Simulation summary

compound	space group	system	functional	remark	calculated energy gap [eV]	observed
trigonal Y2GaBN4	P3m1	-	PBE0@PBE	-	2.53	-
TiVSi2	Pmm2	-	TPSS	-	0.00	-
tetragonal Y2NClI2	P-4m2	using the La2NClI2 cell parameters	HSE06	-	1.46	-
orthorhombic Ga3AsSb2	Imm2	-	LAK	-	0.62	-
HfSSe	P3m1	+2.25% shear strain between [1-100] and [0001]	HSE06	-	1.26	-
Cd2SeTe	P-4m2	-	GGA-PBEsol	-	0.40	-
orthorhombic ZnBa2S3	Pnma	-1% isotropic strain within the (001) plane	HSE06@PBE	-	3.01	unstrained ZnBa2S3 (Pnma): band gap = 3.18 eV (powder, optical absorption spectrum)
hexagonal V4HfC3	P63/mmc	under 5 GPa	LDA	-	0.00	-
hexagonal ZnPbS2	P-6m2	-	rev-vdW-DF2	-	0.91	-
Cs2S3	Cmc21	on the lattice of Cs2Se3	GGA-PBE	-	1.43	-
cubic CaTiO3	Pm-3m	at 3 GPa	r2SCANh	-	3.21	CaTiO3 (Pnma) at ambient pressure: band gap = 3.5 eV (powder)
cubic TiSnSr2O6	Fm-3m	under 5 GPa	GGA-PBEsol	-	3.27	-
triclinic Al7P4As2Sb	P1	using the Ga7P4As2Sb cell parameters	r²SCAN	-	0.96	-
Mg2PbSe2S	Cmc21	-	HSE06@PBE	-	2.79	-
orthorhombic HfAl2SrO6	Imm2	using the SrAl2TiO6 cell parameters	HSEsol	-	5.49	-
h-ScN	P63/mmc	-	GGA-PBEsol	-	0.31	ScN (Fm-3m): band gap = 0.9 eV
trigonal ordered In0.25Ga0.75Te	P3m1	+1% isotropic strain within the (0001) plane	rev-vdW-DF2	-	0.00	-
tetragonal Al4As3PO16	I-4	-	HSE06@PBE	-	6.31	-
trigonal ordered ZnS0.5Se0.5	P3m1	+3% (0001) biaxial strain, out-of-plane dimension fixed	GGA-PBEsol	-	1.31	-
Zr2NbSnTe8	P2/m	-	WC	-	0.00	-
BaCaGa4O8	Imm2	+2% biaxial strain in the (001) plane, other dimensions held	HSE06@PBE	-	4.81	-
orthorhombic In3P2As	Imm2	under uniaxial strain of +4.5% in the [100] direction, other dimensions fixed	GGA-PBE	-	0.00	-
monoclinic ordered Sn0.5Ge0.5	Cm	+1% (001) biaxial strain, out-of-plane dimension fixed	GGA-PBE	-	0.00	-
monoclinic ordered Ge0.75Si0.25O2	C2/m	+2.25% [100] uniaxial strain	GGA-PBEsol	-	2.23	-
rhombohedral ordered Ga0.5Al1.5O3	R3	+1.5% isotropic strain within the (11-20) plane	HSE06@PBE	-	6.40	Ga0.5Al1.5O3 (alloy, R-3c): band gap = 7.88 eV (film, XPS energy-loss onset)
cubic ferroferric oxide (Fe3O4)	Fd-3m	-0.8% isotropic strain within the (110) plane	GGA-PBEsol	not the ground state	0.00	-
trigonal Ga2MgLiGe2	P3m1	-	LDA	-	0.00	-
orthorhombic GaB3N2P2	Imm2	-	PBE0@PBE	-	2.86	-
rhombohedral ordered In0.8Ga0.2Sb	R3m	+1% [11-20] uniaxial strain	GGA-PBE	-	0.00	unstrained In0.8Ga0.2Sb (alloy, F-43m): band gap = 0.23 eV (polycrystal, 300 K, electrical and optical)
trigonal lanthanum yttrium oxide (LaYO3)	P3m1	-	LDA	-	3.95	-
monoclinic WSnO5	Pm	-	PBE0@PBE	-	2.80	-
MnI2	C2/m	-	rev-vdW-DF2	-	1.08	MnI2 (P-3m1): band gap = 4.4 eV (film, 1 layer, scanning tunnelling microscopy and spectroscopy)